Simulation summary

| Crystal | Space group | Case | experiment | Method | Calculated smallest direct gap [eV] |
|---|---|---|---|---|---|
| 4H diamond (C) | P63/mmc | +0.8% uniaxial strain parallel to [0001] | unstrained C (diamond, Fd-3m): smallest direct gap 7.02 eV (single crystal, 295 K, type IIb, optical) | GW (G0W0 from PBEsol) | 6.970 |
| cadmium indium aluminum oxide (CdInAlO4) | Imma | - | - | HSE06@PBE | 2.869 |
| InAlO3 | R32 | - | - | PBE+D3 | 2.751 |
| yttrium niobium oxide (YNbO4) | Cmmm | under 7.5 GPa pressure | YNbO4 (monoclinic fergusonite, C2/c) at ambient pressure: band gap 4.55 eV (powder, UV-vis diffuse reflectance) | PBE0 | 4.697 |
| gold lithium oxide (AuLi7O4) | R-3m | under 16 GPa pressure | - | GLLB-SC | 5.468 |
| alpha-quartz SiO2 | P3221 | - | SiO2 (P42/mnm): optical gap 8.75 eV (single crystal, 290 K, optical absorption threshold) | GW (G0W0 from PBEsol) | 9.181 |
| rocksalt BaS | Fm-3m | +2% [110] uniaxial strain, lateral dimensions fixed | unstrained BaS (NaCl structure, Fm-3m): smallest direct gap 3.94 eV (2 K, at X) | B3LYP | 3.782 |
| BP | F-43m | using the BAs cell parameters | BP (F-43m): smallest direct gap 4.25 eV (film, photo- and electroreflectance) | PBE0 | 4.845 |
| ordered Sc0.25In0.5Ga0.25N | Cmmm | +2.25% uniaxial strain parallel to [001] | - | GLLB-SC | 0.965 |
| RbAgO | I4/mmm | -1.5% biaxial strain in the (100) plane, other dimensions held | - | WC | 1.470 |
| SnSb2Te4 | - | sheet | - | PBE0@PBE | 1.364 |
| lanthanum scandium tantalum oxide (LaScTa2O8) | Cm | - | - | DFT-PBEsol | 3.688 |
| wurtzite GaP | P63mc | -1.5% biaxial strain in the (0001) plane | GaP (wurtzite, P63mc): band gap 2.13 eV (nanostructure, 4 K) | RPBE | 1.616 |
| GaTlSSe | - | sheet | - | DFT-PBEsol | 0.420 |
| Ca2MgH4P2O10 | P-1 | +2% biaxial strain in the (001) plane | - | PBE0@PBE | 8.264 |
| sodium scandium fluoride (Na3ScF6) | Fm-3m | - | - | DFT-PBEsol | 5.674 |
| 4H-CdTe | - | - | CdTe (F-43m): band gap 1.47 eV (300 K) | PBE0 | 2.277 |
| magnesium oxide (MgO) | F-43m | using the ZnO cell parameters | unstrained MgO (Fm-3m): band gap 7.6 eV | DFT (r2SCAN) | 4.330 |
| ordered KCl0.5Br0.5 | R-3m | +1% (0001) biaxial strain | - | GW (G0W0 from PBE) | 7.290 |
| akimotoite (MgSiO3) | R-3 | at 2.5 GPa | MgSiO3 (enstatite, Pbca) at ambient pressure: band gap 8.8 eV (300 K, normal-incidence specular reflectance) | DFT (r2SCAN) | 7.359 |
| GeSi2O6 | C2 | -1% (001) biaxial strain | - | HSE06@PBE | 6.884 |
| barium titanium tin oxide (Ba2TiSnO6) | Fm-3m | - | - | PBE0 | 5.336 |
| ScGaAl2N4 | Pm | +1.5% uniaxial strain along [010] | - | revTPSS | 3.060 |
| WTeSe | - | sheet | - | DFT (r2SCAN) | 0.308 |
| hafnium oxide (HfO2) | P42/nmc | -1.5% (001) biaxial strain | unstrained HfO2 (monoclinic, P21/c): smallest direct gap 5.61 eV (powder, 300 K, diffuse reflectance) | GW (G0W0 from PBEsol) | 6.353 |
| ordered Ba0.5Ca0.5WO4 | I-4 | - | - | DFT-PBE | 4.135 |
| cesium bismuth tantalum chloride (Cs4BiTaCl12) | R-3m | - | - | PBE0@PBE | 3.090 |
| hafnium tin oxide (HfSnO4) | Cmmm | -2.25% (001) biaxial strain | - | GW (G0W0 from PBE) | 4.275 |
| Li2HN | R3m | - | - | HSE06@PBE | 3.973 |
| ScMg2Se3F | P-6m2 | +1.5% biaxial strain in the (0001) plane | - | DFT-PBEsol | 1.576 |
| magnesium scandium yttrium oxide (MgScYO4) | Aem2 | under 12 GPa pressure | - | DFT (r2SCAN) | 4.182 |
| PbGe2SeTe2 | P3m1 | - | - | HSE06@PBE | 0.800 |